Compound  Symmetry  System  Functional  Remark  Result  observed
AlGa₂Sb₃  C2/m  biaxial ε_∥ = -2%, (001) plane  r²SCAN  -  lattice constant a 5.868 Å; lattice constant b 5.585 Å; lattice constant c 8.322 Å; density 6.490 g/cm³; mean distance to the nearest neighbour 2.793 Å; shortest distance from Sb to its first shell of neighbours 2.793 Å  -
MoTa₃S₆  R3  -  GGA-PBEsol  doubtful: the average over energy may be far from the value at the Fermi level itself, and can even change the other way  density of states within about 0.2 eV of the Fermi level 0.553 states/eV per atom  -
SiGe  Amm2  -  GGA-PBE  -  computed band gap 0.5 eV  Si0.5Ge0.5 (alloy, amorphous): optical gap 1.43 eV (film, hydrogenated a-Si,Ge:H, about 50 at.% Ge, magnetron sputtered, Tauc plot)
NiHfSi  F-43m  -  GGA-PBE  -  electron effective mass 0.65 m_e  -
Pb₃Ba₃P₄S₁₆  C2/m  -  GGA-PBEsol  -  volume 24 Å³/atom  -
TiVC2  Imma  -  GGA-PBEsol  doubtful: it includes the strain energy of another functional's geometry  energy relative to the R-3m order 12.71 meV/atom  -
AuZn2  I4/mmm  -  revPBE  -  density of states within about 0.2 eV of the Fermi level 0.259 states/eV per atom; mean Fermi velocity 11.96 10⁵ m/s  -
SnCuAg₂  P2₁/m  -  DFT-LDA  -  density of states at the Fermi level 0.236 states/eV per atom  -
AgCu₂Co  P2/m  -  GGA-PBE  -  mean distance from the Ag site to its 14 nearest neighbours 2.813 Å  -
CuGe₂SnO₅  P3m1  biaxial ε_∥ = +1.5%, (0001) plane  DFT-LDA  -  density of states within about 0.2 eV of the Fermi level 0.269 states/eV per atom; spin polarisation near the Fermi level -48.83 %; largest spin moment on one atom 0.171 μB  -
GaP  -  -  GFN1-xTB (tight binding)  -  volume 23 Å³/atom  volume 20.24 Å³/atom (diffraction)
Ag₄ScMg₃  Im-3m  -  GGA-PBE  -  density 5.962 g/cm³; mean distance to the nearest neighbour 2.918 Å; lattice constant a 6.739 Å; mean distance from the Mg site to its 8 nearest neighbours 2.918 Å  -
HfSe₂  P-3m1  at the lattice parameters of HfS₂  PBE+D3(BJ)  -  mean distance to the nearest neighbour 2.632 Å; mean distance from the Se site to its 3 nearest neighbours 2.632 Å  -
BiBr  C2/m  at the lattice parameters of BiI  rev-vdW-DF2  -  computed smallest direct gap 0.482 eV  -
Al₂In₄P₃As₃  Pmm2  -  GGA-PBE  -  volume 26 Å³/atom  -
NbLaBa₂O₆  C2/m  -  PBE+D3(BJ)  -  formation energy -3.1 eV/atom  -
Ba2AsTaO6  P4/mmm  -  DFT-LDA  -  density of states within about 0.2 eV of the Fermi level 0.053 states/eV per atom  -
V₂Mn₃P₄  P6₃/mmc  -  GGA-PBE  -  formation energy -0.4 eV/atom  -
MgMnTi4O8  F-43m  -  GGA-PBE  doubtful: it includes the strain energy of another functional's geometry  formation energy -2.7 eV/atom  -
TiNiSi4  Amm2  at 7.5 GPa  DFT-LDA  doubtful: the average over energy may be far from the value at the Fermi level itself, and can even change the other way  density of states within about 0.2 eV of the Fermi level 0.551 states/eV per atom  -
ferroelectric LiNbO3  R3c  -  GGA-PBEsol  -  elastic constant C44 60.93 GPa; Poisson's ratio (Hill average) 0.258; longitudinal speed of sound in a polycrystal 6.622 km/s; transverse speed of sound in a polycrystal 3.780 km/s; elastic Debye temperature 571.1 K  C44 60 GPa (single crystal), Poisson's ratio 0.25, longitudinal speed of sound 6.6 km/s (single crystal), transverse speed of sound 3600 m/s (single crystal, quasi-shear wave, about 5 deg from Z axis in Y-Z plane), Debye temperature 572.2 K (298 K, from elastic constants, Hill average from single-crystal elastic constants, ultrasonic pulse)
As₃Sb  Pm  under uniaxial strain of +1.6% in the [001] direction  PBEsol+D3(BJ)  -  volume 23 Å³/atom  -
SnSiO₄  C2/m  biaxial ε_∥ = +2%, (100) plane  GGA-PBEsol  -  longest distance from Sn to its first shell of neighbours 1.942 Å; strain normal to the (100) plane -1.282 %  -
YBiCr2O6  R3  -  MACE-MPA-0 (machine-learned potential)  -  volume 13 Å³/atom  -
Ge₂ZrO₆  Immm  -  HSE06@PBE  -  computed band gap 2.1 eV  -
SnBa₂S₄  Ama2  -  PET-MAD-S 1.6 (machine-learned potential)  -  lowest optical phonon at the zone centre (negative if imaginary) 40.93 cm⁻¹  -
Sn3Si5  Cmm2  -2% uniaxial strain along [100]  PET-OMat-S (machine-learned potential)  -  volume 25 Å³/atom  -
RuTiO₃  R3c  P = 7.5 GPa  r²SCAN  -  hole mass (harmonic mean over directions) 0.917 m_e  -
BiAgRb₂Cl₆  P4/mmm  -  PET-MAD-S 1.6 (machine-learned potential)  -  volume 32 Å³/atom  -
tetragonal TiPbO₃  -  -  GGA-PBEsol  doubtful: it relaxed to a cell whose proportions differ from the given one's by over 8%  volume 13 Å³/atom  volume 12.62 Å³/atom (298 K, diffraction)
auricupride (Cu₃Au)  -  P = 16 GPa  GGA-PBE  -  density of states within about 0.2 eV of the Fermi level 0.230 states/eV per atom; mean Fermi velocity 8.978 10⁵ m/s  -
cubic CsPbBr3  Pm-3m  -  PET-OMAD-S (machine-learned potential)  -  bulk modulus 20 GPa  CsPbBr3 (orthorhombic perovskite, Pnma): bulk modulus 17.5 GPa (300 K, high-pressure synchrotron powder XRD)